With r2SCAN meta-GGA, we obtain for Heusler Pd2MnGe a largest atomic moment of 4.11 μB, a magnetisation of 0.85 T, a size of the spin polarisation at Fermi level of 6 % and a lead of parallel spins over the best other order of 32 meV per magnetic atom. As measured, Pd2MnGe (Fm-3m) has a saturation moment per atom of 0.8 μB (L2_1, additional phase present).

With r2SCAN+rVV10, we obtain for Na3GdI6 [P21/c] (remark: the magnetic order is undecided) a largest atomic moment of 7.00 μB, a magnetisation of 0.22 T and a lead of parallel spins over the best other order of 0.0 meV per magnetic atom.

With r2SCAN meta-GGA, we obtain for TbFeAl [Amm2] (remark: 4f moments left out) a largest atomic moment of 2.84 μB, a magnetisation of 0.15 T, a size of the spin polarisation at Fermi level of 4 % and a lead of parallel spins over the best other order of -11 meV per magnetic atom. In experiments on TbFeAl (MgZn2 type, P63/mmc), the saturation moment per atom is 2.15 μB.

With r2SCAN meta-GGA, we obtain for TlNi2Se2 [#139] a largest atomic moment of 0.78 μB, a magnetisation of 0.00 T, a size of the spin polarisation at Fermi level of 0.00 % and a lead of parallel spins over the best other order of -9 meV per magnetic atom.

With r2SCAN meta-GGA, we obtain for Sr5Bi3O [#140] a largest atomic moment of 0.21 μB, a magnetisation of 0.00 T and a lead of parallel spins over the best other order of -7 meV per magnetic atom.

With r2SCAN meta-GGA, we obtain for BaMnTeO6 [#149] a largest atomic moment of 2.51 μB, a magnetisation of 0.00 T and a lead of parallel spins over the best other order of -3 meV per magnetic atom.

Calculations on CrSnO2 [#166] with r2SCAN meta-GGA (remark: the magnetic order is undecided) yield a largest atomic moment of 2.48 μB, a magnetisation of 0.65 T, a size of the spin polarisation at Fermi level of 3 % and a lead of parallel spins over the best other order of 0.0 meV per magnetic atom.

With r2SCAN meta-GGA, we obtain for ScFe2BC [#63] a largest atomic moment of 1.77 μB, a magnetisation of 0.00 T, a size of the spin polarisation at Fermi level of 0.00 % and a lead of parallel spins over the best other order of -81 meV per magnetic atom.

With r2SCAN meta-GGA, we obtain for GaMo4Se4S4 [#216] (remark: the magnetic order is undecided) a largest atomic moment of 0.18 μB, a magnetisation of 0.05 T and a lead of parallel spins over the best other order of 0.0 meV per magnetic atom.

With r2SCAN+U, we obtain for FeTiO3 [Cc] a largest atomic moment of 3.40 μB, a magnetisation of 0.00 T and a lead of parallel spins over the best other order of -23 meV per magnetic atom. Experimentally, FeTiO3 (ilmenite, R-3) has an ordered moment of 4 μB (for Fe).

Calculations on Hf8Zr7TcO32 [#1] with r2SCAN meta-GGA (remark: the magnetic order is undecided) yield a largest atomic moment of 1.71 μB, a magnetisation of 0.06 T and a lead of parallel spins over the best other order of 0.0 meV per magnetic atom.

Calculations on MgNi47Cu16 [#139] with r2SCAN meta-GGA (remark: the magnetic order is undecided) yield a largest atomic moment of 0.64 μB, a magnetisation of 0.43 T and a size of the spin polarisation at Fermi level of 59 %.

Calculations on PbRu3O8 [Immm] with r2SCAN meta-GGA yield a largest atomic moment of 1.01 μB and a magnetisation of 0.17 T.

With r2SCAN meta-GGA, we obtain for Ti6In2O [#12] a largest atomic moment of 0.51 μB, a magnetisation of 0.00 T, a size of the spin polarisation at Fermi level of 0.00 % and a lead of parallel spins over the best other order of -19 meV per magnetic atom.

With r2SCAN meta-GGA, we obtain for pyrochlore Tl2Mn2O7 a largest atomic moment of 2.55 μB, a magnetisation of 0.58 T and a lead of parallel spins over the best other order of 5 meV per magnetic atom. When it is measured, the ordered moment is 2.5 μB (polycrystal, for Mn, 50 K, neutron powder diffraction) and the saturation magnetisation is 0.4 T.

With r2SCAN meta-GGA, we obtain for LiCuSnO4 [#12] a largest atomic moment of 0.99 μB, a magnetisation of 0.00 T and a lead of parallel spins over the best other order of -37 meV per magnetic atom.